According to OFR2, MnFeB2 (space group Imm2) has a volume per atom of 8.3 Å³ per atom. At the r2SCAN+D3(BJ)-ATM level, LiIrS2 (space group P-3m1) shows a lowest Γ-point phonon frequency excluding acoustic modes (imaginary reported as negative) of 175.7 cm⁻¹, a relative permittivity εr (electronic contribution, averaged over directions) of 10.20 and a n_avg (long-wavelength limit, mean over directions) of 3.194. At the r²SCAN level, 211 MAX phase vanadium aluminum carbide (-1% uniaxial strain along [11-20]) shows a unit-cell edge length c of 13.15 Å, a ρ_calc of 4.974 g/cm³, a mean nearest-neighbor separation of 2.183 Å, a minimum first-shell distance around C of 2.003 Å, a longest C bond length in the first coordination shell of 2.012 Å and a mean strain normal to the load axis of 0.215 %. In experiments on unstrained V2AlC (MAX phase, P63/mmc), a = 2.91, c = 13.19 Å. In experiments on unstrained V2AlC (P63/mmc), the density is 4.81 g/cm³ (polycrystal). At the PET-OMAD-S (machine-learned potential) level, ordered HfTa₁.₅Nb₀.₅N₃ (space group P6̄m2, No. 187) shows a compression modulus of 284 GPa. At the PET-MAD-S 1.6 (machine-learned potential) level, BaRa₃Pd₂O₆ (barium radium palladium oxide) (space group C2, No. 5) shows a VRH shear modulus G of 41.61 GPa, a Hill Young's modulus EH of 107.7 GPa, a highest zone-center phonon frequency of the computed cell of 524.5 cm⁻¹, a polycrystalline Poisson's ratio ν (Hill average) of 0.294, a polycrystalline longitudinal sound velocity of 4.102 km s⁻¹ and a S-wave velocity of the polycrystalline material of 2.217 km s⁻¹. According to LDA, ilmenite-type ZnSiO3 (space group R-3) has a computed Eg^dir of 4.114 eV. At the evGW0@r2SCAN level, SnGeSiO₆ (space group P312, No. 149) shows a computed band gap of 5.08 eV. At the HSE06 level, ordered ZrS₁.₇₅Te₀.₂₅ (space group R3m, No. 160) shows a C13 of 21.94 GPa, a C33 of 93.15 GPa, a C44 of 27.99 GPa, a polycrystalline Poisson's ratio ν (Hill average) of 0.230, a polycrystalline longitudinal sound velocity of 4.443 km s⁻¹ and a S-wave velocity of the polycrystalline material of 2.632 km s⁻¹. At the PBEsol level, intermetallic CaIrGa₃ (space group I4mm, No. 107) shows a C33 of 142.2 GPa, a C44 of 26.65 GPa, a direction-averaged ωp of 5.540 eV, a Drude plasma frequency for light polarized in the basal plane of 5.777 eV, a free-carrier plasma energy in the c direction of 5.035 eV and a bulk resistivity × MFP, directional mean of 11.34 10⁻¹⁶ Ω m². At the MACE-MPA-0 (machine-learned potential) level, MgAgCu2 (space group I4/mmm) shows a lowest Γ-point phonon frequency excluding acoustic modes (imaginary reported as negative) of 116.2 cm⁻¹. According to r²SCAN, intermetallic Ti₃Mo₃RhCu (space group R3, No. 146) has a resistivity ρ at 300 K of 107.2 μΩ cm. At the PBEsol level, KSnAlF₆ (potassium tin aluminum fluoride) (space group P1, No. 1) (remark: without LO-TO splitting) shows an ω_max(Γ) of 603 cm⁻¹. At the LDA (VWN) level, Fe5Al3 (space group Im-3m) shows a density of states N(E) averaged over approximately EF ± 0.2 eV of 1.352 states/eV per atom, a spin polarisation of the electronic states near the Fermi level of -36.64 % and a largest atomic spin magnetic moment of 2.320 Bohr magnetons. According to r²SCAN, ordered Zr₀.₂₅Ti₀.₂₅Hf₀.₅O₂ (space group Immm, No. 71) has a volume per atom of 12.0 Å³ per atom. At the PBEsol level, Ru2GeSi (space group Fm-3m) shows a C44 of 71.28 GPa, a polycrystalline Poisson's ratio ν (Hill average) of 0.325, a polycrystalline longitudinal sound velocity of 6.365 km s⁻¹, a S-wave velocity of the polycrystalline material of 3.240 km s⁻¹ and a θD from elastic constants of 460.5 K. According to LDA, tetragonal double perovskite barium yttrium tantalate has a computed band gap of 3.51 eV. In the lab, Ba2YTaO6 (Fm-3m) shows a band gap of 4.6 eV (powder, diffuse reflectance).